## TlInClBr [P4mm]
GGA-PBE results
average high-frequency dielectric constant: 5.765

## tetragonal rutile SnO2
GGA-PBE results
remark: doubtful
average high-frequency dielectric constant: 4.854
n∞ (orientational average): 2.203
lab value: electronic permittivity 4.1 (approximate value), refractive index 2 (mean index)

## wurtzite InP, +2% [0001] uniaxial strain, lateral dimensions fixed
r²SCAN results
remark: doubtful
average high-frequency dielectric constant: 9.595
lab value: unstrained InP (zincblende, F-43m): electronic permittivity 9.61 (from oscillator fit, infrared reflectance)

## MgZnO2 [P-4m2]
PBE+U+D3(BJ) results
average high-frequency dielectric constant: 3.708

## ScInAlGaN4 [P2/m]
GGA-PBEsol results
remark: doubtful
average high-frequency dielectric constant: 8.724

## C [Fd-3m], at 1.5 GPa
DFT-LDA results
average high-frequency dielectric constant: 5.753
n∞ (orientational average): 2.399
optical anisotropy Δn (ne − no): 0.000
lab value: C (diamond, Fd-3m) at ambient pressure: electronic permittivity 5.5 (300 K), refractive index 2.419 (298 K); C (graphite, P63/mmc) at ambient pressure: size of the birefringence 0.5 (single crystal)

## Ga3Al3PAs5 [P3m1]
DFT-LDA results
remark: doubtful
average high-frequency dielectric constant: 11.34
n∞ (orientational average): 3.368

## α-quartz SiO2
DFT-LDA results
average high-frequency dielectric constant: 2.497
n∞ (orientational average): 1.580
optical anisotropy Δn (ne − no): 0.009
lab value: electronic permittivity 2.4 (α-quartz), refractive index 1.55 (quartz, rounded), size of the birefringence 0.009 (quartz (amethyst), single crystal)

## cubic BaTiO3
DFT-LDA results
average high-frequency dielectric constant: 6.807
n∞ (orientational average): 2.609
optical anisotropy Δn (ne − no): 0.000
lab value: refractive index 2.4 (cubic perovskite, single crystal, paraelectric phase); BaTiO3 (P4mm): size of the birefringence 0.07 (single crystal); BaTiO3 (tetragonal perovskite, P4mm): electronic permittivity 5.3 (single crystal, ellipsometry)

## InAlPAs [Pmm2]
GGA-PBEsol results
remark: doubtful
average high-frequency dielectric constant: 10.62
n∞ (orientational average): 3.259

## MgZn3O4 [I-42m], under biaxial strain of -0.75% in the (001) plane
GGA-PBE results
remark: doubtful
average high-frequency dielectric constant: 4.332
n∞ (orientational average): 2.081

## Y2ScInN4 [I-4m2], under biaxial strain of +3% in the (001) plane
GGA-PBE results
remark: doubtful
average high-frequency dielectric constant: 9.984

## rock-salt CsF [Fm-3m]
GGA-PBEsol results
average high-frequency dielectric constant: 2.417
lab value: electronic permittivity 2.16

## InGa2N3 [I-4m2]
r²SCAN+D3(BJ) results
remark: doubtful
average high-frequency dielectric constant: 6.333
n∞ (orientational average): 2.517
lab value: InGa2N3 (alloy, P63mc): electronic permittivity 5.48 (film, NIR-UV spectroscopic ellipsometry)

## ScInN2 [R-3m], under biaxial strain of -1.6% in the (0001) plane
r²SCAN results
average high-frequency dielectric constant: 7.953

## Cu2InAlO4 [P2/m]
GGA-PBE results
remark: doubtful
average high-frequency dielectric constant: 5.385